Calculated properties

Q: What does PBE0 give for NaSrFeIrO$_6$ [R3, no. 146]?
A: The largest atomic moment is 3.97 μB and the magnetisation is 0.00 T.

Task: estimate the GGA-PBE result for Y4Sc3As3 [P63mc].
Answer: largest atomic moment 0.09 μB, magnetisation 0.04 T, size of the spin polarisation at Fermi level 22 % and lead of parallel spins over the best other order 2 meV per magnetic atom

Task: estimate the r²SCAN+U result for Ag$_3$Cr$_2$F$_{12}$ [P$\bar{3}$1m, no. 162].
Answer: largest atomic moment 2.22 μB, magnetisation 0.10 T and lead of parallel spins over the best other order 152 meV per magnetic atom

Task: estimate the r²SCAN+rVV10 result for CsCrBrCl2 [Cc].
Answer: largest atomic moment 3.45 μB, magnetisation 0.00 T and lead of parallel spins over the best other order -23 meV per magnetic atom

Task: estimate the r2SCAN meta-GGA result for CaCu5-type YNi$_5$.
Answer: largest atomic moment 0.51 μB, magnetisation 0.28 T, size of the spin polarisation at Fermi level 52 % and lead of parallel spins over the best other order 28 meV per magnetic atom

Task: estimate the r²SCAN+rVV10 result for NaGdBr$_3$Cl [P$\bar{1}$, no. 2] (remark: the magnetic order is undecided).
Answer: largest atomic moment 6.97 μB, magnetisation 0.49 T and lead of parallel spins over the best other order 0.0 meV per magnetic atom

Q: What does r²SCAN+U+rVV10 give for Tl$_3$Fe$_2$Cl$_9$ [P6$_3$/mmc, no. 194]?
A: The largest atomic moment is 3.99 μB, the magnetisation is 0.00 T and the lead of parallel spins over the best other order is -9 meV per magnetic atom.

Task: estimate the GGA-PBE result for CsCr2S2 [I4/mmm].
Answer: largest atomic moment 2.55 μB, magnetisation 0.00 T, size of the spin polarisation at Fermi level 0.0 % and lead of parallel spins over the best other order -195 meV per magnetic atom

Q: What does r²SCAN+U+rVV10 give for Mg$_3$NiO$_4$ [P4/mmm, no. 123]?
A: The largest atomic moment is 1.66 μB, the magnetisation is 0.00 T and the lead of parallel spins over the best other order is -86 meV per magnetic atom.

Task: estimate the r2SCAN meta-GGA result for Gd$_2$LuCoS$_6$ [P2$_1$/c, no. 14] (remark: the magnetic order is undecided).
Answer: largest atomic moment 6.97 μB, magnetisation 0.81 T and lead of parallel spins over the best other order 0.0 meV per magnetic atom

Task: estimate the r²SCAN+rVV10 result for CaNpF$_6$ [P$\bar{6}$m2, no. 187] (remark: the magnetic order is undecided).
Answer: largest atomic moment 2.54 μB, magnetisation 0.36 T and lead of parallel spins over the best other order 0.0 meV per magnetic atom

Q: What does r2SCAN meta-GGA give for EuIr$_3$B$_2$ [P6/mmm, no. 191]?
A: The largest atomic moment is 6.69 μB, the magnetisation is 0.97 T, the size of the spin polarisation at Fermi level is 67 % and the lead of parallel spins over the best other order is 9 meV per magnetic atom.

Task: estimate the r2SCAN meta-GGA result for CsCoFeO$_4$ [P312, no. 149].
Answer: largest atomic moment 3.25 μB, magnetisation 0.00 T and lead of parallel spins over the best other order -687 meV per magnetic atom

Task: estimate the r2SCAN meta-GGA result for NaTi$_2$Te$_2$Se [R$\bar{3}$m, no. 166].
Answer: largest atomic moment 0.89 μB, magnetisation 0.00 T, size of the spin polarisation at Fermi level 0.0 % and lead of parallel spins over the best other order -71.4 meV per magnetic atom

Q: What does r2SCAN meta-GGA give for NaO$_3$ [Imm2, no. 44]?
A: The largest atomic moment is 0.30 μB, the magnetisation is 0.00 T and the lead of parallel spins over the best other order is -5 meV per magnetic atom.

Q: What does r²SCAN+rVV10 give for MnNi$_3$Be$_4$ [P4/mmm, no. 123]?
A: The largest atomic moment is 2.92 μB, the magnetisation is 0.00 T, the size of the spin polarisation at Fermi level is 0.0 % and the lead of parallel spins over the best other order is -11 meV per magnetic atom.

Task: estimate the r²SCAN+U result for MnAuF6 [P-1].
Answer: largest atomic moment 3.17 μB, magnetisation 0.00 T and lead of parallel spins over the best other order -6 meV per magnetic atom

Task: estimate the r2SCAN meta-GGA result for Ti$_5$CuSn$_3$ [P6$_3$/mcm, no. 193].
Answer: largest atomic moment 0.65 μB, magnetisation 0.17 T, size of the spin polarisation at Fermi level 9 % and lead of parallel spins over the best other order 9 meV per magnetic atom

Q: What does r²SCAN+rVV10 give for Eu2CuZnSn2 [P3m1]?
A: The largest atomic moment is 6.76 μB, the magnetisation is 0.00 T, the size of the spin polarisation at Fermi level is 0.0 % and the lead of parallel spins over the best other order is -14 meV per magnetic atom.

Q: What does r²SCAN+rVV10 give for CuFe$_4$S$_4$ [Pmm2, no. 25]?
A: The largest atomic moment is 3.00 μB, the magnetisation is 0.00 T and the lead of parallel spins over the best other order is -186 meV per magnetic atom.

Q: What does r²SCAN+U give for La$_2$NiMnO$_6$ [I4/m, no. 87]?
A: The largest atomic moment is 2.73 μB, the magnetisation is 0.50 T and the lead of parallel spins over the best other order is 29 meV per magnetic atom.
In the lab, La2NiMnO6 (P21/c) shows a saturation moment per atom of 0.439 μB (polycrystal, 5 K, magnetization up to 5 T). In the lab, La2NiMnO6 (double perovskite) shows an ordered moment of 3 μB (ceramic, for Mn, neutron diffraction).

Task: estimate the r²SCAN+U result for Ba$_2$FeO$_3$ [P$\bar{3}$m1, no. 164] (remark: the magnetic order is undecided).
Answer: largest atomic moment 3.62 μB, magnetisation 0.47 T and lead of parallel spins over the best other order 0.0 meV per magnetic atom

Q: What does r2SCAN meta-GGA give for K$_2$CrIr$_3$As$_4$ [C222, no. 21]?
A: The largest atomic moment is 2.76 μB, the magnetisation is 0.00 T, the size of the spin polarisation at Fermi level is 0.0 % and the lead of parallel spins over the best other order is -8 meV per magnetic atom.

Q: What does r²SCAN+U give for Li2VF5 [C2/c]?
A: The largest atomic moment is 1.52 μB, the magnetisation is 0.00 T and the lead of parallel spins over the best other order is -1 meV per magnetic atom.

Task: estimate the r2SCAN meta-GGA result for ZnReF6 [R-3].
Answer: largest atomic moment 1.49 μB, magnetisation 0.00 T and lead of parallel spins over the best other order -1 meV per magnetic atom

Task: estimate the r2SCAN meta-GGA result for GdAl$_3$ [R$\bar{3}$m, no. 166].
Answer: largest atomic moment 7.17 μB, magnetisation 0.00 T, size of the spin polarisation at Fermi level 0.0 % and lead of parallel spins over the best other order -33 meV per magnetic atom

Task: estimate the r2SCAN meta-GGA result for Mn2SeS [P4/nmm].
Answer: largest atomic moment 4.08 μB, magnetisation 0.00 T and lead of parallel spins over the best other order -363 meV per magnetic atom

Q: What does r2SCAN meta-GGA give for EuNiP [P6$_3$/mmc, no. 194]?
A: The largest atomic moment is 6.67 μB, the magnetisation is 1.39 T, the size of the spin polarisation at Fermi level is 79 % and the lead of parallel spins over the best other order is 12 meV per magnetic atom.

Q: What does r²SCAN+U give for NaCa$_2$Fe$_2$O$_5$ [P1, no. 1]?
A: The largest atomic moment is 4.02 μB, the magnetisation is 0.00 T and the lead of parallel spins over the best other order is -9.2 meV per magnetic atom.

Q: What does r²SCAN+rVV10 give for Cs$_3$Fe$_2$Br$_9$ [P6$_3$/mmc, no. 194]?
A: The largest atomic moment is 3.89 μB, the magnetisation is 0.00 T and the lead of parallel spins over the best other order is -8 meV per magnetic atom.

Q: What does r2SCAN meta-GGA give for Zr2Co2In [P4/mbm]?
A: The largest atomic moment is 1.40 μB, the magnetisation is 0.00 T, the size of the spin polarisation at Fermi level is 0.0 % and the lead of parallel spins over the best other order is -32 meV per magnetic atom.

Task: estimate the GGA-PBE result for ScCoAs [Pnma, no. 62].
Answer: largest atomic moment 0.59 μB, magnetisation 0.15 T, size of the spin polarisation at Fermi level 23 % and lead of parallel spins over the best other order 11 meV per magnetic atom